Calculated properties

When NbNiGa [F-43m] is calculated with PBEsol+DMFT, the largest lasting moment of a d shell in the paramagnet is 0.018 μB and the largest instantaneous moment of a d shell is 1.748 μB. When Sc₃NiPt₂ [P3̄m1] is calculated with LDA, the volume is 16.2 Å³/atom. When Mg₂OS [Pmmn] (+0.8% biaxial strain in the (001) plane) is calculated with LDA, the computed band gap is 3.01 eV. When Na₂Li₄AsSb [Pmm2] is calculated with r²SCAN, the formation energy is -0.69 eV/atom. When AlIn₃S₈ [Cm] is calculated with DD-PBE0+SOC, the computed smallest direct gap is 1.968 eV. When MgHg₂Se₂Te [Cm] is calculated with r²SCAN, the lowest optical phonon at the zone centre (negative if imaginary) is 21.97 cm⁻¹, the mean lattice thermal conductivity at 300 K is 0.814 W/(m K) and the mean lattice thermal conductivity at 300 K with a single isotope of each element is 0.818 W/(m K). We ran PBEsol on lithium rubidium sulfate [F4̄3m] and found that its static dielectric constant is 7.8. When BaPdGa [P6̄m2] is calculated with SevenNet-l3i5 (machine-learned potential), the lowest optical phonon at the zone centre (negative if imaginary) is 59.79 cm⁻¹. We ran r²SCAN on Cs₂RbInF₄ [P2/m] and found that its lowest optical phonon at the zone centre (negative if imaginary) is -94.48 cm⁻¹. We ran PET-OMAD-S (machine-learned potential) on BaAg₂S₂ [P3̄m1] and found that its volume is 22.9 Å³/atom. In experiments on it, the volume is 23.97 Å³/atom (diffraction). When Hg4S3Te [Amm2] is calculated with r²SCAN+D3(BJ)-ATM, the volume is 27.9 Å³/atom. We ran HSE06 on Rb₂K₂HgP₂ [R3̄m] and found that its computed band gap is 1.48 eV. We ran r²SCAN on SnGe5Si2 [Cmm2] and found that its volume is 23.5 Å³/atom. When WPt₂Ni [I4̄m2] is calculated with r²SCAN, the resistivity from phonons at 300 K (in the basal plane) is 13.71 μΩ cm, the resistivity from phonons at 300 K (along c) is 35.59 μΩ cm, the electron-phonon coupling constant λ is 0.334 and the electrons' mean free path at 300 K is 6.578 nm. We ran r²SCAN on RbLaIn₂Cl₆ [R3] (+0.8% biaxial strain in the (10-10) plane) and found that its lowest optical phonon at the zone centre (negative if imaginary) is 34.53 cm⁻¹, its mean electronic relative permittivity is 3.065 and its long-wavelength refractive index (mean over directions) is 1.751. We ran LDA on Al₃GaC₂O₂ [Fmm2] (-1.6% uniaxial strain along [010]) and found that its computed smallest direct gap is 1.220 eV. We ran HSE12 on SrHg3Ga [I4mm] (on the lattice of SrZn3Ga) and found that its computed band gap is 0.00 eV. We ran r²SCAN+D3(BJ) on TaNbAu₃ [Cmcm] and found that its formation energy is -0.11 eV/atom. We ran PBEsol on YAgZn₂ [Fm3̄m] and found that its volume is 17.7 Å³/atom. When GaAuO₃ [Cmmm] is calculated with SCAN+rVV10, the volume is 11.4 Å³/atom. We ran MS2 on BaMgGaSn₂ [I4̄m2] and found that its density of states within about 0.2 eV of the Fermi level is 0.543 states/eV per atom. When magnesium oxide [Fm3̄m] (+4.5% shear strain between [001] and [110]) is calculated with r²SCAN, the energy relative to the unstrained cell is 9.196 meV/atom and the shear stress is 7.051 GPa. We ran v2-sregTM on α-Sn [Fd-3m] (-3% uniaxial strain along [110]) and found that its density of states within about 0.2 eV of the Fermi level is 0.046 states/eV per atom. We ran PBEsol on L12 NbCo₃ [Pm3̄m] and found that its density of states within about 0.4 eV of the Fermi level is 1.070 states/eV per atom and its highest zone-centre vibration of the computed cell is 282.1 cm⁻¹.